Simulation summary

Calculations on PaNbO5 [C2/m] with r2SCAN meta-GGA yield a total magnetic moment per atom of 0.0 μB per atom.
With r2SCAN meta-GGA, we obtain for BaMgPt2O6 [C2221, #20] a density of 7.16 g/cm3, an energy relative to the most stable decomposition products of -25 meV per atom and an energy of cohesion of 4.91 eV atom⁻¹.
Calculations on Li3UF6 [Cmcm, #63] with HSE06 hybrid DFT yield a formation energy per atom of -3.4 eV atom⁻¹.
Calculations on ZnGa2GeN4 [Pmn21, #31] (temperature: 300) with Boltzmann equation in PET-MAD, on a structure that the potential relaxed and DFT didn't yield an orientationally averaged κph at room temperature from the BTE with MLIP force constants of 92.45 W m⁻¹ K⁻¹, a highest principal lattice thermal conductivity at room temperature from the Peierls–Boltzmann equation with a machine-learned force field of 97.69 W m⁻¹ K⁻¹, a smallest eigenvalue of κ_lat (ML potential, phonon BTE, T = 300 K) of 87.34 W m⁻¹ K⁻¹, a ratio of κL along the most conductive direction to that along the least conductive at room temperature (Boltzmann transport, ML interatomic potential) of 1.12, a Tr(κL)/3 of the isotope-pure crystal at room temperature from the phonon Boltzmann equation with an ML interatomic potential of 101.56 W m⁻¹ K⁻¹ and a MLIP-BTE average phonon linewidth normalized by frequency at room temperature of 0.45 %.
With r2SCAN meta-GGA, we obtain for Pd5Cu2In2 [Cmmm] a total magnetic moment per atom of 0.0 μB per atom.
With r2SCAN meta-GGA, we obtain for the Ni3N (10-11) surface [P6322, #182] (spin polarization neglected) a vacuum work function of 4.5 eV.
In the lab, TiP2O7 (cubic, Pa-3) shows a density of 3.106 g/cm³ (x-ray data). Calculations on TiP2O7 [Pa-3] with r2SCAN meta-GGA yield a density of 2.73 g/cm3, an energy relative to the most stable decomposition products of 26 meV per atom and an energy of cohesion of 5.80 eV atom⁻¹.
With HSEsol, of the electrons alone, at long wavelengths, we obtain for Ti2V3O10 [Pmn21, #31] a n of 2.589 and a linear birefringence of 0.075.
With r2SCAN+rVV10, we obtain for RaZrS3 [Pnma] a total magnetic moment per atom of 0.0 μB per atom.
Calculations on Rb4SnO4 [P-1] with evGW0 yield a calculated E_gap of 5.0 eV.
Calculations on the (100) surface of MnRhZr2Te2 [P-4m2] (no spin) with r2SCAN+rVV10 yield a γ_surf of 1.7 J m⁻².
With r2SCAN meta-GGA, we obtain for TiVC [I-42d, #122] a shear modulus μ of 113 GPa and an elastic modulus of 288 GPa.
With r2SCAN+rVV10, we obtain for Ni3In2Se [P-6m2, #187] a shear modulus μ of 26 GPa and an elastic modulus of 72 GPa.
With r2SCAN with independent particles and HSE06's gap, we obtain for ordered In0.5Al1.5Te3 [Pm, #6] (gap: HSE06, wavelength: 589, thickness: 500) a spread of the absorption onset energy E_onset between polarisations of 0.84 eV, an optical absorption coefficient α at 589 nm of 1.68 per μm, a photovoltaic efficiency limit for an absorber thickness of 500 nm of 20.8 % and an ε∞ (IPA) of 7.37.
Calculations on VW2Si6 [I4/mmm, #139] with r2SCAN meta-GGA yield a shear modulus μ of 190 GPa and an elastic modulus of 442 GPa.
Calculations on K4HgNiO4 [I41/amd, #141] with r2SCAN+U yield a formation energy per atom of -1.3 eV atom⁻¹.
Calculations on Li4In7AlGe4Sb4 [R3m, #160] (gap: HSE06, wavelength: 365, period: 100, width: 30, height: 200) with Meep, on r2SCAN+rVV10 with the gap of HSE06 (remark: a lower bound) yield a wire-grid extinction ratio (ER) at λ = 365 nm of 66.9 dB.
When ZnSiAs2 (I-42d) is measured, the band gap is 1.7 eV. Calculations on ZnSiAs2 [P-4m2, #115] with HSE06 hybrid DFT yield a calculated E_gap of 0.9 eV.
Calculations on Mg6VO7 [R-3, #148] (temperature: 300, grain: 20) with Boltzmann equation in r2SCAN+U (remark: without scattering by spins) yield a Tr(κph)/3 at room temperature from the phonon Boltzmann equation at the r2SCAN+U level of 27.31 W m⁻¹ K⁻¹, a minimum over directions of the lattice thermal conductivity κl at room temperature from Boltzmann transport using r2SCAN with a Hubbard U correction of 27.28 W m⁻¹ K⁻¹, a κ_lat anisotropy ratio (max/min) at room temperature from BTE calculations using r2SCAN with a Hubbard U correction of 1.00 and an average lattice thermal conductivity at room temperature for a grain size of 20 nm (r2SCAN+U) of 10.0 W m⁻¹ K⁻¹.
With r2SCAN meta-GGA, we obtain for LuCuZnAs2 [P3m1, #156] a formation energy per atom of -0.7 eV atom⁻¹.
Calculations on Sc5Ta2B13 [Cmcm, #63] with r2SCAN meta-GGA yield a formation energy per atom of -0.9 eV atom⁻¹.
Calculations on HgP2 [P63/mmc] with r2SCAN meta-GGA yield a calculated Kane energy at the minimum direct band gap of 1.67 eV and a calculated offset of the absorption edge above Eg of 0.23 eV.
With DFT (PBEsol), we obtain for the Mn2AlB2 MAB phase (061) surface a γ_surf of 2.7 J m⁻².
Calculations on Na3Co4As4 [I-43m] with r2SCAN meta-GGA yield a shear modulus μ of 48 GPa and an elastic modulus of 120 GPa.
Calculations on BaPb2Si3O9 [C2/c, #15] with HSE06 hybrid DFT yield a calculated E_gap of 5.0 eV.
With r2SCAN meta-GGA, we obtain for NbPtGa [F-43m] a density of 10.85 g/cm3, an energy relative to the most stable decomposition products of -46 meV per atom and an energy of cohesion of 5.71 eV atom⁻¹.
In the lab, BaZn2P2 (I4/mmm) shows a volume of 21.37 Å³/atom (diffraction). With HSE06 hybrid DFT, we obtain for BaZn2P2 [P-3m1, #164] a cell volume per atom of 22 Å³ per atom.
With r2SCAN meta-GGA, we obtain for Ta2OsIr3Zn2 [P42/nnm, #134] a cell volume per atom of 15 Å³ per atom.
Calculations on Na2MgMnF6 [R3, #146] with r2SCAN+U yield a calculated E_gap of 4.1 eV.
Measurements on ThOs2 (Fd-3m) find a volume of 19.13 Å³/atom (diffraction). Calculations on ThOs2 [P63/mmc] with r2SCAN meta-GGA yield a cell volume per atom of 19 Å³ per atom.
With r2SCAN meta-GGA, we obtain for Mg5SiSb [P4/mmm, #123] a hyperbolic window width ΔE of 0.00 eV, a CIELAB chroma C*ab of 8, a L* value of 80, an a* of 8, a b* component in CIE L*a*b* color space of -1 and a smallest principal plasma frequency ħω_p of 5.06 eV.
With Eliashberg theory (on r2SCAN's linear response, with PBEsol's spin-orbit correction), we obtain for Sc2TaPt9 [P4/mmm, #123] a Sommerfeld constant from r2SCAN with any spin-orbit coupling correction included of 9.59 mJ/(mol K²), a r2SCAN superconducting critical temperature from the anisotropic Eliashberg equations with any spin–orbit coupling (SOC) correction applied of 0.0 K, an electron-phonon interaction constant λ of 0.13, a superconducting critical temperature Tc from the isotropic Eliashberg equations of 0.0 K, a product λ⟨ω²⟩ of EPC constant and mean square phonon frequency in r2SCAN, with any SOC correction of 30 meV² and an ω_log (r2SCAN, with any SOC correction) of 12.5 meV.